{"compound": "HoAs", "space_group": "Fm-3m", "method": "DFT (LDA)", "remark": "not the ground state", "total magnetic moment per atom [μB/atom]": 1.98}
{"compound": "RuMo", "space_group": "P-6m2", "system": "(0001) in-plane biaxial strain of -2.4%", "method": "MACE-MPA-0 (machine-learned potential)", "lowest ω_opt(Γ) (< 0 if imaginary) [cm^-1]": 125.3}
{"compound": "Hf2ZrTiO8", "space_group": "Pm", "system": "+4.5% biaxial strain in the (010) plane, other dimensions held", "method": "DFT-PBEsol", "remark": "doubtful", "harmonic average of the effective mass of holes over crystal directions [mₑ]": 1.317, "E(ε) − E(0) [meV/atom]": 50.77}
{"compound": "half-Heusler FeTaSb", "system": "[110] axis strained uniaxially by +1.5%", "method": "CHGNet 0.3.0 (machine-learned potential)", "E(ε) − E(0) [meV/atom]": 0.219, "uniaxial tensile stress (negative in compression) [GPa]": 0.307}
{"compound": "AlMo2N3", "space_group": "Immm", "system": "at 8 GPa", "method": "PET-OMat-S (machine-learned potential)", "volume [Å3/atom]": 9.3}
{"compound": "GaAl3N4", "space_group": "P3m1", "method": "DFT (LDA)", "remark": "doubtful: it includes the strain energy of another functional's geometry", "E_f [eV/atom]": -1.69}
{"compound": "β-Ga2Se3", "space_group": "Cc", "system": "(001) in-plane biaxial strain of -0.75%", "measured": "Ga2Se3 (Cc): a = 6.66 Å (diffraction structure determination, on the paper's own axes)", "method": "DFT-PBEsol", "a-axis length [Å]": 6.614, "b-axis lattice constant [Å]": 11.58, "unit-cell parameter c [Å]": 6.662, "D_calc [g/cc]": 5.174, "average nearest-neighbor distance [Å]": 2.398, "minimum first-shell coordination distance d_min of Se [Å]": 2.353}
{"compound": "SiSn", "space_group": "R3m", "method": "rSCAN", "remark": "doubtful", "electron effective mass m* [mₑ]": 0.14}
{"compound": "PbHfO3", "space_group": "R3m", "measured": "PbHfO3 (Pbam): volume = 13.97 Å³/atom (diffraction)", "method": "PET-OMat-S (machine-learned potential)", "volume [Å3/atom]": 14.6}
{"compound": "Ge2BiSb3Te8", "space_group": "Cm", "system": "at 1 GPa", "method": "rev-vdW-DF2", "volume [Å3/atom]": 31.2}
{"compound": "NiFe5Mn2", "space_group": "Amm2", "method": "revPBE", "total magnetic moment per atom [μB/atom]": 1.79}
{"compound": "Ni7Be6Ge2", "space_group": "Fd-3m", "method": "DFT-PBE", "E_f [eV/atom]": -0.37}